First-principles data

Q: What does LAK give for Al5N2As3 (Imm2)?
A: The density of states N(E) averaged over approximately EF ± 0.2 eV is 0.024 states/eV per atom.

Q: What does GGA-PBEsol give for ZrVCSi (P-3m1, No. 164) (at the lattice parameters of TiVCSi)?
A: The density of states N(E) averaged over approximately EF ± 0.2 eV is 0.384 states/eV per atom.

Q: What does rev-vdW-DF2 give for Tl2SiSe3 (P-1, No. 2) (remark: doubtful: it includes the strain energy of another functional's geometry)?
A: The enthalpy of formation is -0.4 eV atom⁻¹.

Measurements on ZrGeO4 (I41/a) find a volume of 10.41 Å³/atom (diffraction).
Q: What does PET-OMAD-S (machine-learned potential) give for ZrGeO4 (I4_1/amd, No. 141)?
A: The V/N is 12 Å3/atom.

Q: What does GGA-PBEsol give for MgCdZn2Te4 (I-4, No. 82)?
A: The V/N is 31 Å3/atom.

Q: What does rSCAN give for ThCr2Si2-type BaRh2As2?
A: The enthalpy of formation is -0.9 eV atom⁻¹.

Task: estimate the HSE result for ordered ScAs0.25Sb0.75 (Cmmm, No. 65).
Answer: V/N 24 Å3/atom

Q: What does GGA-PBEsol give for LaY2In (Pmm2, No. 25)?
A: The enthalpy of formation is -0.2 eV atom⁻¹.

Task: estimate the Stillinger-Weber (force field) result for CdHg3STe3 (Amm2).
Answer: bulk modulus B 47 GPa

Q: What does GGA-PBEsol give for ScAgSe2 (P-42_1m, No. 113)?
A: The bulk modulus B is 68 GPa.

Task: estimate the rVV10 result for HfPd2Cu (I4/mmm, No. 139).
Answer: density of states N(E) averaged over approximately EF ± 0.2 eV 0.395 states/eV per atom and mean magnitude of the group velocity on the Fermi surface 5.277 10⁵ m/s

Q: What does r²SCAN+rVV10 give for δ-Al3Ni2 (-3% uniaxial strain parallel to [11-20])?
A: The density of states N(E) averaged over approximately EF ± 0.2 eV is 0.239 states/eV per atom.

Task: estimate the r²SCAN result for ordered CaS0.5Se0.5 (R-3m, No. 166) (+0.75% (0001) biaxial strain).
Answer: cell length a 4.147 Å, lattice parameter c 20.08 Å, ρ 3.184 g/cm^3, mean nearest-neighbour (NN) spacing 2.905 Å, min. Ca–1NN distance 2.888 Å and largest Ca–ligand distance in the first coordination shell 2.955 Å

Task: estimate the GGA-PBEsol result for CsIBr2 (P6_3/mmc, No. 194).
Answer: average ε∞ 2.709, directionally averaged long-wavelength refractive index 1.646 and extraordinary minus ordinary refractive index 0.505

Task: estimate the r²SCAN result for ordered Sr0.5Ca1.5Li (P4mm, No. 99) (at the lattice parameters of SrCa3Zn2).
Answer: phonon-limited in-plane resistivity ρab at 300 K 15.34 micro-ohm cm, phonon-limited resistivity along the c axis at 300 K 15.29 micro-ohm cm, EPC constant λ 0.212 and electron mean free path (EMFP) at 300 K 13.04 nm

Task: estimate the r²SCAN result for FeB-type TiSi (Pnma, No. 62) (remark: without LO-TO splitting).
Answer: highest-frequency Γ mode without LO–TO splitting 465 cm⁻¹

Q: What does PET-MAD-S 1.6 (machine-learned potential) give for ordered Sn0.125Si0.375Ge0.5 (R3m, No. 160)?
A: The V/N is 23 Å3/atom.

Task: estimate the HSE result for PbSc2S4 (R-3m, No. 166).
Answer: calculated minimum direct band gap 2.580 eV

Task: estimate the r²SCAN result for Sc2HfS4 (Cmmm, No. 65) (remark: without LO-TO splitting).
Answer: highest-frequency Γ mode without LO–TO splitting 345 cm⁻¹

Task: estimate the AM05 result for LaScS2 (R3m, No. 160).
Answer: V/N 21 Å3/atom

Q: What does SCAN+rVV10 give for Sc4Au6CuAg (I4mm, No. 107)?
A: The V/N is 17 Å3/atom.

Q: What does optB88-vdW give for TaHfMo2P4 (Amm2, No. 38)?
A: The V/N is 16 Å3/atom.

Task: estimate the GGA-PBEsol result for In2Al4P3As3 (P3m1, No. 156) (-1% (0001) biaxial strain).
Answer: softest optical mode frequency at q = 0 (negative if unstable) 33.82 cm⁻¹

Q: What does PET-OMAD-S (machine-learned potential) give for Cs2MgPbSe4 (I-42m, No. 121)?
A: The V/N is 32 Å3/atom.

Q: What does PBEsol0+SOC give for ordered MgAs0.5P3.5 (P1, No. 1) (+2% (001) biaxial strain)?
A: The V/N is 20 Å3/atom.

When AlN (hexagonal) at ambient pressure is measured, the band gap is 6.2 eV (300 K, direct).
Task: estimate the MS2 result for AlN (R3m, No. 160) (pressurized to 7.5 GPa).
Answer: calculated band-gap energy 4.2 eV

Q: What does rVV10 give for CuSeO3 (P-1, No. 2) (remark: not the ground state; without LO-TO splitting)?
A: The highest-frequency Γ mode without LO–TO splitting is 720 cm⁻¹.

Task: estimate the TM result for ordered AlAs0.25Sb0.75 (P-4m2, No. 115).
Answer: enthalpy of formation -0.1 eV atom⁻¹

Task: estimate the HSE result for LaPtIn3 (I4mm) (-2% biaxial strain in the (001) plane).
Answer: softest optical mode frequency at q = 0 (negative if unstable) 37.44 cm⁻¹

Task: estimate the mBJ+SOC result for Na2SnF6 (P-31m, No. 162).
Answer: calculated band-gap energy 8.8 eV

Q: What does HSE give for GaSb2O4Br (P4/mmm, No. 123)?
A: The calculated band-gap energy is 2.2 eV.

Q: What does HSE give for InPO4 (I-4) (remark: doubtful)?
A: The directionally averaged hole effective mass (harmonic mean) is 4.606 m₀.